HfTiO4 [I41/amd] by DFT-PBEsol -> static ε_r 24 [experiment: HfTiO4 (alloy, Pbcn): static permittivity = 33 (293 K, dielectric measurement at 1 kHz)]